Calculated properties

Al$_5$Ge$_3$ (P1), lattice fixed to that of Si$_5$Ge$_3$ | PBEsol (remark: without LO-TO splitting) | highest-frequency Γ mode without LO–TO splitting: 251 1/cm
Cd$_2$Pb$_3$S$_2$Te$_3$ (R3m), lattice fixed to that of Cd$_2$Hg$_3$S$_2$Te$_3$ | PET-OMAD-S+D3(BJ) (machine-learned potential) (remark: without LO-TO splitting) | highest-frequency Γ mode without LO–TO splitting: 276 1/cm
AgTlSe$_2$ (R$\bar{3}$m) | HISS (remark: without LO-TO splitting) | highest-frequency Γ mode without LO–TO splitting: 141 1/cm
Nb$_4$Ru (Fmmm) | r2SCAN (remark: without LO-TO splitting) | highest-frequency Γ mode without LO–TO splitting: 218 1/cm
CaGeF$_6$ (Fm$\bar{3}$m), at 4 GPa | PBEsol (remark: without LO-TO splitting) | highest-frequency Γ mode without LO–TO splitting: 694 1/cm
GaS (R-3m) | PBEsol+D3(BJ) (remark: without LO-TO splitting) | highest-frequency Γ mode without LO–TO splitting: 378 1/cm [measured: GaS (3R rhombohedral R-3m): highest zone-centre phonon 362 cm⁻¹ (film, Raman)]
GdScO3 (Pnma), +2% uniaxial strain along [100] | rigid-ion Morse (force field) (remark: without LO-TO splitting) | highest-frequency Γ mode without LO–TO splitting: 717 1/cm [measured: unstrained GdScO3 (Pnma): highest zone-centre phonon 669 cm⁻¹ (single crystal, polarized Raman scattering at room temperature)]
Na$_3$PO$_4$ (I$\bar{4}$2m) | r2SCAN (remark: without LO-TO splitting) | highest-frequency Γ mode without LO–TO splitting: 1003 1/cm
SrInF$_5$ (P$\bar{1}$) | PET-MAD-S 1.6 (machine-learned potential) (remark: without LO-TO splitting) | highest-frequency Γ mode without LO–TO splitting: 495 1/cm
ZnGeP$_2$ (P$\bar{4}$m2), (001) biaxial strain, ε$_∥$ = +3%, ε$_⊥$ = 0 | PBEsol (remark: without LO-TO splitting) | highest-frequency Γ mode without LO–TO splitting: 344 1/cm [measured: unstrained ZnGeP2 (I-42d): highest zone-centre phonon 399 cm⁻¹ (optical phonon spectroscopy)]
BaScSiF (P4/nmm) | r2SCAN (remark: without LO-TO splitting) | highest-frequency Γ mode without LO–TO splitting: 318 1/cm
CdGa4Bi4Se (R3m), on the lattice of CdGa4Sb4Se | PBEsol (remark: without LO-TO splitting) | highest-frequency Γ mode without LO–TO splitting: 245 1/cm
ZnPbAsSb (Cc), lattice fixed to that of ZnSnAsSb | PET-MAD-S 1.6 (machine-learned potential) (remark: without LO-TO splitting) | highest-frequency Γ mode without LO–TO splitting: 262 1/cm
Cd$_3$Se$_2$Te (P3m1), under biaxial strain of +3% in the (0001) plane | bond-order (force field) (remark: without LO-TO splitting) | highest-frequency Γ mode without LO–TO splitting: 210 1/cm
ScSbSe$_3$ (P2$_1$/m), uniaxially strained by -1% along [100] | PET-OMAD-S+D3(BJ) (machine-learned potential) (remark: without LO-TO splitting) | highest-frequency Γ mode without LO–TO splitting: 270 1/cm
LaYTl$_2$S$_4$ (P2/m) | MACE-MPA-0 (machine-learned potential) (remark: without LO-TO splitting) | highest-frequency Γ mode without LO–TO splitting: 252 1/cm
MgAg2SnSe4 (I-42m), +0.5% biaxial strain in the (100) plane | r2SCAN (remark: without LO-TO splitting) | highest-frequency Γ mode without LO–TO splitting: 280 1/cm
ZnHgSe2 (Cm), +2% uniaxial strain along [001], other dimensions held | PBEsol (remark: without LO-TO splitting) | highest-frequency Γ mode without LO–TO splitting: 200 1/cm
Ru2GaAl (P4/mmm) | PET-OMAD-S (machine-learned potential) (remark: without LO-TO splitting) | highest-frequency Γ mode without LO–TO splitting: 326 1/cm
Ga$_2$S$_2$Se (Cc), under biaxial strain of -2% in the (001) plane | Hartree-Fock (remark: without LO-TO splitting) | highest-frequency Γ mode without LO–TO splitting: 432 1/cm
CaMgZn (I4mm) | PET-OMat-S (machine-learned potential) (remark: without LO-TO splitting) | highest-frequency Γ mode without LO–TO splitting: 213 1/cm
AlPd2 (I4/mmm), on the lattice of AlAu2 | r2SCAN (remark: without LO-TO splitting) | highest-frequency Γ mode without LO–TO splitting: 186 1/cm
BaZrAs$_2$ (P6$_3$/mmc) | PET-OMat-S (machine-learned potential) (remark: without LO-TO splitting) | highest-frequency Γ mode without LO–TO splitting: 204 1/cm
CdLa$_2$SiO$_6$ (R$\bar{3}$) | PBEsol (remark: without LO-TO splitting) | highest-frequency Γ mode without LO–TO splitting: 713 1/cm
Ni$_2$InSb (P$\bar{6}$m2) | PET-OMat-S (machine-learned potential) (remark: without LO-TO splitting) | highest-frequency Γ mode without LO–TO splitting: 245 1/cm
HfZr$_2$N (C2), uniaxial strain ∥ [100]: +1%, transverse dimensions constant | r2SCAN (remark: without LO-TO splitting) | highest-frequency Γ mode without LO–TO splitting: 497 1/cm
Al$_7$As$_2$Sb$_5$ (R3m) | r2SCAN (remark: without LO-TO splitting) | highest-frequency Γ mode without LO–TO splitting: 366 1/cm
Cd$_2$HgS$_2$Te (P3m1) | PET-OMAD-S (machine-learned potential) (remark: without LO-TO splitting) | highest-frequency Γ mode without LO–TO splitting: 286 1/cm
L12 TiRh$_3$ | HSE06 (remark: without LO-TO splitting) | highest-frequency Γ mode without LO–TO splitting: 234 1/cm
CuSi$_2$P$_3$ (Imm2), at 9 GPa | PBEsol (remark: without LO-TO splitting) | highest-frequency Γ mode without LO–TO splitting: 566 1/cm
WMoRu2 (Pmmm) | r2SCAN (remark: without LO-TO splitting) | highest-frequency Γ mode without LO–TO splitting: 224 1/cm
CuF$_3$ (R$\bar{3}$c), under biaxial strain of -1.2% in the (10$\bar{1}$0) plane | WC (remark: without LO-TO splitting) | highest-frequency Γ mode without LO–TO splitting: 545 1/cm